{"compound": "Al1 In1 P2", "space_group": "No. 115", "system": "+2.4% biaxial strain in the (100) plane", "method": "PBE+D3(BJ)", "hole effective mass (harmonic mean over directions) [m_0]": 0.252, "strain energy [meV atom⁻¹]": 12.10, "half-trace of the in-plane stress tensor (compression negative) [GPa]": 3.449}
{"compound": "N2 Sc1 Y1", "space_group": "No. 160", "method": "PBE", "remark": "without LO-TO splitting", "ω_max(Γ) [cm⁻¹]": 581}
{"compound": "cobalt monoboride (CoB)", "space_group": "No. 221", "method": "PBEsol", "N(E) within ~0.2 eV of E_F [states/eV per atom]": 0.416, "mean Fermi speed [10⁵ m/s]": 2.907, "Drude plasma energy ħω_p averaged over directions [eV]": 5.089, "bulk resistivity × MFP, directional mean [10⁻¹⁶ Ω m²]": 11.27}
{"compound": "Au1 Pt1", "space_group": "No. 123", "method": "PBEsol", "incompressibility [GPa]": 228}
{"compound": "AlB2-type magnesium diboride", "space_group": "No. 191", "system": "-0.8% uniaxial strain along [0001]", "method": "vdW-DF-cx", "N(E) within ~0.2 eV of E_F [states/eV per atom]": 0.236, "mean Fermi speed [10⁵ m/s]": 8.320, "strain energy [meV atom⁻¹]": 0.556, "σ_uniaxial (tensile > 0) [GPa]": -2.424}
{"compound": "Al1 Ir1 Ni1 Ti1", "space_group": "No. 99", "method": "PBEsol", "bulk resistivity × MFP, directional mean [10⁻¹⁶ Ω m²]": 8.831, "basal-plane ρλ [10⁻¹⁶ Ω m²]": 9.070, "c-axis resistivity–mean free path product [10⁻¹⁶ Ω m²]": 8.388, "isotropic Poisson ratio (VRH)": 0.332, "longitudinal sound velocity v_l (polycrystalline) [km s⁻¹]": 5.506, "polycrystalline transverse sound velocity [km s⁻¹]": 2.759}
{"compound": "Hf4Si3GeS4", "space_group": "I-42m", "method": "PBEsol", "density [g/cm3]": 8.471, "mean NN distance [Å]": 2.583, "unit-cell parameter a [Å]": 4.981, "lattice parameter c [Å]": 15.79, "average distance from Si to its 8 nearest neighbors [Å]": 2.632, "average distance from Ge to its 8 nearest neighbors [Å]": 2.638}
{"compound": "BaHgO2", "space_group": "R-3m", "system": "-1.5% biaxial strain in the (0001) plane", "method": "r2SCAN", "out-of-plane strain ε_⊥ for the (0001) orientation [%]": 0.972}
{"compound": "CaCu2Si2", "space_group": "I4/mmm", "method": "r2SCAN", "N(E) within ~0.2 eV of E_F [states/eV per atom]": 0.290, "Drude plasma energy ħω_p averaged over directions [eV]": 5.904, "intraband plasma frequency ω_p (E ∥ ab) [eV]": 5.548, "Drude plasma energy ħω_p along the c axis [eV]": 6.557, "bulk resistivity × MFP, directional mean [10⁻¹⁶ Ω m²]": 12.44, "basal-plane ρλ [10⁻¹⁶ Ω m²]": 14.16}
{"compound": "Ga3 Nb1", "space_group": "No. 139", "method": "WC", "N(E) within ~0.2 eV of E_F [states/eV per atom]": 0.161, "mean Fermi speed [10⁵ m/s]": 3.478}
{"compound": "Ag", "space_group": "Fm-3m", "system": "-3% biaxial strain in the (001) plane, other dimensions held", "measured": "unstrained Ag (Fm-3m): resistivity = 1.6 μΩ cm (bulk)", "method": "PBEsol", "room-temperature resistivity [μΩ-cm]": 1.3}
{"compound": "Cu3AlIn2O6", "space_group": "C2/m", "method": "PET-OMAD-S (machine-learned potential)", "G_H [GPa]": 53.76, "VRH Young's modulus [GPa]": 143.7, "maximum zone-centre vibrational frequency of the computational cell [cm⁻¹]": 689.1, "ΔH_mix relative to CuAlO2 (R-3m) and CuInO2 (R-3m) [meV atom⁻¹]": 24.90, "isotropic Poisson ratio (VRH)": 0.337, "longitudinal sound velocity v_l (polycrystalline) [km s⁻¹]": 5.979}
{"compound": "marcasite-type iron diselenide", "system": "-2.4% biaxial strain in the (100) plane", "method": "TASK", "theoretical lowest direct bandgap [eV]": 1.289}
{"compound": "TiOS", "space_group": "P213", "method": "LDA", "hole effective mass (harmonic mean over directions) [m_0]": 0.632}
{"compound": "beta-cristobalite silicon dioxide", "space_group": "No. 122", "system": "+1.5% biaxial strain in the (001) plane", "measured": "unstrained SiO2 (amorphous, vitreous silica): transverse speed of sound = 3750 m/s (ultrasonics); unstrained SiO2 (α-quartz, P3121): Debye temperature = 570 K (298 K, from elastic constants)", "method": "PBEsol", "polycrystalline transverse sound velocity [km s⁻¹]": 3.644, "Debye temperature from elastic wave velocities [K]": 473.2}
{"compound": "3C-silicon carbide", "system": "-1% uniaxial strain along [110]", "measured": "unstrained SiC (F-43m): volume = 10.35 Å³/atom (diffraction)", "method": "EDIP (force field)", "mean atomic volume [A^3/atom]": 10.3}